{"formula": "tetragonal strontium osmium silicide (SrOsSi)", "sg": "P4/nmm", "xc": "r2SCAN+rVV10", "bulk modulus B0 [GPa]": 34}
{"formula": "trigonal MoTeO6", "sg": "P321", "xc": "r2SCAN+U", "bulk modulus B0 [GPa]": 96}
{"formula": "Cs2Ni3PdTe4", "sg": "C222", "xc": "r2SCAN", "bulk modulus B0 [GPa]": 35}
{"formula": "La5RhTe4", "sg": "P-42m", "xc": "r2SCAN+rVV10", "bulk modulus B0 [GPa]": 57}
{"formula": "LuZr2TaPbC3", "sg": "P63mc", "xc": "r2SCAN", "bulk modulus B0 [GPa]": 155}
{"formula": "orthorhombic indium tin oxide (In2SnO5)", "sg": "Pnma", "xc": "r2SCAN", "bulk modulus B0 [GPa]": 178}
{"formula": "tetragonal Ti-Au compound Ti2Au", "sg": "I4/mmm", "xc": "r2SCAN", "bulk modulus B0 [GPa]": 147}
{"formula": "ZrGeSb", "sg": "P4/nmm", "xc": "r2SCAN", "bulk modulus B0 [GPa]": 105}
{"formula": "monoclinic vanadium oxide (V2O5)", "sg": "C2/m", "xc": "r2SCAN+rVV10", "bulk modulus B0 [GPa]": 78, "experiment": "V2O5 (Pmmn): bulk modulus 50 GPa"}
{"formula": "cubic GeS2", "sg": "I213", "xc": "r2SCAN+rVV10", "bulk modulus B0 [GPa]": 13, "experiment": "GeS2 (amorphous): bulk modulus 13.5 GPa"}
{"formula": "scheelite-type LuVO4", "xc": "r2SCAN", "bulk modulus B0 [GPa]": 166, "experiment": "LuVO4 (I41/amd): bulk modulus 147 GPa (powder, high-pressure X-ray diffraction in methanol-ethanol)"}
{"formula": "LiAlS2", "sg": "I-42d", "xc": "r2SCAN", "bulk modulus B0 [GPa]": 49}
{"formula": "orthorhombic Co-Ni-Zn-Ga compound CoNiZnGa5", "sg": "Pmn21", "xc": "r2SCAN+rVV10", "bulk modulus B0 [GPa]": 109}
{"formula": "monoclinic gadolinium iridium tantalum oxide (Gd8IrTa7O32)", "sg": "C2", "xc": "r2SCAN", "bulk modulus B0 [GPa]": 157}
{"formula": "tetragonal GdAgMg8Hg22Te32", "sg": "P-42m", "xc": "r2SCAN+rVV10", "bulk modulus B0 [GPa]": 41}
{"formula": "HfPd", "sg": "Cmcm", "xc": "r2SCAN", "bulk modulus B0 [GPa]": 159}
{"formula": "hexagonal barium tungsten nitride (BaW6N9)", "sg": "P-62m", "xc": "r2SCAN", "bulk modulus B0 [GPa]": 182}
{"formula": "NiTcAsO7", "sg": "P-3", "xc": "r2SCAN+U+rVV10", "bulk modulus B0 [GPa]": 69}
{"formula": "cubic Sc3SbTe3", "sg": "Pm-3m", "xc": "r2SCAN+rVV10", "bulk modulus B0 [GPa]": 62}
{"formula": "hexagonal In2BP3O12", "sg": "P63/m", "xc": "r2SCAN", "bulk modulus B0 [GPa]": 67}
{"formula": "monoclinic LiCuNi2V2O8", "sg": "C2/m", "xc": "r2SCAN+rVV10", "bulk modulus B0 [GPa]": 138}
{"formula": "tetragonal copper aluminum phosphide (Cu17AlP9)", "sg": "I-4m2", "xc": "r2SCAN", "bulk modulus B0 [GPa]": 127}
{"formula": "hexagonal palladium platinum bismuth antimonide (Pd4PtBi3Sb)", "sg": "P63/mmc", "xc": "r2SCAN+rVV10", "bulk modulus B0 [GPa]": 115}
{"formula": "hexagonal LaOsSiH2", "sg": "P63/mmc", "xc": "PBEsol", "bulk modulus B0 [GPa]": 124}
{"formula": "tetragonal BaSc6Ir6Al2Sb2", "sg": "P-4m2", "xc": "r2SCAN", "bulk modulus B0 [GPa]": 86}
{"formula": "monoclinic Pd-Pt-In-Al compound Pd7PtIn2Al2", "sg": "Pm", "xc": "r2SCAN+rVV10", "bulk modulus B0 [GPa]": 169}
{"formula": "trigonal Zn2NCl", "sg": "P-3m1", "xc": "r2SCAN+D4", "bulk modulus B0 [GPa]": 45}
{"formula": "Tb6ThSe8", "sg": "Cmmm", "xc": "r2SCAN", "bulk modulus B0 [GPa]": 74}
{"formula": "tetragonal lithium magnesium zinc oxide (Li2Mg30Zn8O39)", "sg": "P4/mmm", "xc": "r2SCAN", "bulk modulus B0 [GPa]": 160}
{"formula": "hexagonal ruthenium osmium boride (RuOsB2)", "sg": "P-6m2", "xc": "r2SCAN", "bulk modulus B0 [GPa]": 349}
{"formula": "orthorhombic Ni-Rh compound NiRh2", "sg": "Immm", "xc": "r2SCAN", "bulk modulus B0 [GPa]": 238}
{"formula": "rhombohedral Ru-Pt compound Ru3Pt2", "sg": "R3m", "xc": "r2SCAN", "bulk modulus B0 [GPa]": 301}